Within LDA (VWN), a sheet of Sb2Te3 [R-3m] (2 layers) is found to have a calculated minimum direct energy gap of 0.414 eV.
A sheet of BiSbSeTe2 [R3m] (2 layers) was studied in HSE06@PBE (remark: doubtful), where its VBM depth below vacuum equals 4.92 eV.
monoclinic Cu₃Al₂ (001) [C2/m] (8.6 Å thick film) was studied in MACE-MPA-0 (machine-learned potential), where its surface energy σ equals 1.39 J m⁻².
Within GGA-PBEsol, monoclinic Pb₅Se₂Te₃ (010) [C2/m] (6.3 Å thick film) is found to have a surface energy σ of 0.19 J m⁻².
Within GGA-PBEsol, rhombohedral HgZn₄Se₃Te₂ (112̄0) [R3m] (6.2 Å thick film) is found to have a surface energy σ of 0.28 J m⁻².
Within r²SCAN, a neutral Si-on-Pd antisite in RuPdSi4 [R-3m] (24-atom cell, from the pure elements) (remark: doubtful: it includes the strain energy of another functional's geometry) is found to have a formation enthalpy of 1.72 eV.
Within r²SCAN, BaGa2Au3 [P-3m1] is found to have a density of 10.71 g/cc, a mean nearest-neighbour distance of 2.803 Å, a lattice constant a of 4.490 Å, a unit cell dimension c of 7.709 Å, an average distance between Ga and its 7 nearest neighbours of 2.768 Å and an average distance between Au and its 7 nearest neighbours of 2.841 Å.
Within r²SCAN, tetragonal ZrTaC₂ (110) [P4/mmm] (9.2 Å thick film) is found to have a vacuum work function of 3.38 eV.
orthorhombic HfNb₃N₄ (100) [Imm2] (6.0 Å thick film) was studied in r²SCAN, where its vacuum work function equals 3.89 eV.
A neutral Ti vacancy (VTi) in orthorhombic STO (SrTiO₃) [Amm2] (pure-element reservoirs, 30-atom supercell) was studied in GGA-PBE (remark: doubtful: it includes the strain energy of another functional's geometry), where its formation enthalpy equals 14.83 eV.
Within DFT-LDA, rhombohedral carbon (C) [R3̄m] is found to have an average volume per atom of 9.0 A^3/atom. As measured, C (Fd-3m) has a volume of 5.67 Å³/atom (313 K, diffraction).
tetragonal BaCu₂As₂ (100) [I4/mmm] (8.4 Å thick film) was studied in rev-vdW-DF2, where its vacuum work function equals 4.31 eV.
orthorhombic NbW₂Mo (010) [Cmm2] (4.5 Å thick film) was studied in r²SCAN, where its vacuum work function equals 4.54 eV.
Within GGA-PBEsol, a neutral P-on-N antisite (PN) (site 3 of 3) in rhombohedral Ga₅AlN₅P [R3] (periodic cell with 24 atoms) is found to have a mean outward displacement of first-shell atoms from the defect site of 0.274 Å and a maximum host-atom displacement of 0.279 Å.
Within HSE06@PBE, a sheet of α-GeSe [Pnma] (4 layers) is found to have a calculated bandgap energy of 1.30 eV. When GeSe (Pnma) is measured, the band gap is 1.26 eV (nanostructure, 4 layers, diffuse reflectance).
The (100) surface of Cd4ZnTe5 [Imm2] (6.9 Å film) was studied in MACE-MPA-0 (machine-learned potential), where its surface energy σ equals 0.18 J m⁻².
Within GGA-PBEsol, orthorhombic Mg₃TeSe₂ [Cmc2₁] is found to have an average volume per atom of 28.3 A^3/atom.
Within PET-OMat-S (machine-learned potential), a neutral Zn vacancy (site 3 of 5) in CdZn5S6 [P3m1] (36-atom cell, from the pure elements) is found to have a formation enthalpy of 3.76 eV.
The (11-20) surface of In2PSb [R3m] (8.8 Å film) was studied in GGA-PBEsol, where its surface energy σ equals 0.44 J m⁻².
Within r²SCAN+rVV10, monoclinic zirconium ditelluride (ZrTe₂) [C2/m] is found to have a density of electronic states g(E) within roughly 0.4 eV on either side of the Fermi level of 0.282 states/eV per atom.
Within PBE+D3(BJ), a neutral S-on-Te antisite (STe) in trigonal Pt₂S₃Te [P3m1] (periodic cell with 24 atoms) is found to have a mean outward displacement of first-shell atoms from the defect site of -0.055 Å and a maximum host-atom displacement of 0.160 Å.
Within r²SCAN+D3(BJ), monoclinic WSeTe [Pm] is found to have a lattice constant a of 5.900 Å, a lattice parameter b of 3.416 Å, a unit cell dimension c of 13.81 Å, a density of 9.318 g/cc, a mean nearest-neighbour distance of 2.592 Å and a conventional unit cell angle β of 91.75 deg.
Within GGA-PBEsol, F substituting for O (FO) (site 3 of 4) in a sheet of copper gallium oxide (CuGaO₂) (6.25% F substitution) is found to have a thickness excluding van der Waals radii of 8.998 Å, a mean distance between the dopant and the closest atom of 1.835 Å and a relative variation of the area per atom of -0.410 %.
A neutral Te self-interstitial (Teᵢ) in rhombohedral GeCr₂SiTe₆ [R3] (periodic cell with 30 atoms) was studied in r²SCAN+rVV10, where its M_tot per cell equals 18 μ_B and its largest single-site spin moment (m_max) equals 3.211 μ_B.
A neutral Mg vacancy in MgAl2SiO6 [P-3m1] (40-atom cell) was studied in DFT-LDA, where its M_tot per cell equals 2 μ_B and its largest single-site spin moment (m_max) equals 0.198 μ_B.
rock salt barium sulfide (110) [Fm3̄m] (6.8 Å thick film) was studied in HSE, where its electron affinity χ equals 2.01 eV. Measurements on BaS (cubic, Fm-3m) find an electron affinity of 0.84 eV (800 K).
Within SevenNet-l3i5 (machine-learned potential), tetragonal BaZnAsF [P4/nmm] is found to have an average volume per atom of 22.3 A^3/atom.
Within r²SCAN, tetragonal germania (100) (8.9 Å thick film) is found to have a VBM depth below vacuum of 8.86 eV.
Within vdW-DF-C09, a neutral Pt vacancy (VPt) in cubic Ti₄PdPt₃Ge₄ [P4̄3m] (pure-element reservoirs, 24-atom supercell) (remark: doubtful: it includes the strain energy of another functional's geometry) is found to have a formation enthalpy of 3.07 eV.
Sc4InAl2GaN8 [P2/m] was studied in PET-OMAD-S (machine-learned potential), where its bulk modulus B_0 equals 201 GPa.
The (110) surface of CoNi2Cu [Pmm2] (8.0 Å film) was studied in GGA-PBEsol, where its mean nearest-neighbour distance equals 2.398 Å, its height difference between the highest and lowest nuclei in the film equals 6.182 Å and its smallest interatomic separation equals 2.348 Å.
Within GGA-PBEsol, scheelite-type calcium molybdate (001) [I4₁/a] (8.5 Å thick film) is found to have a mean nearest-neighbour distance of 1.874 Å, a height difference between the highest and lowest nuclei in the film of 7.492 Å and a smallest interatomic separation of 1.752 Å.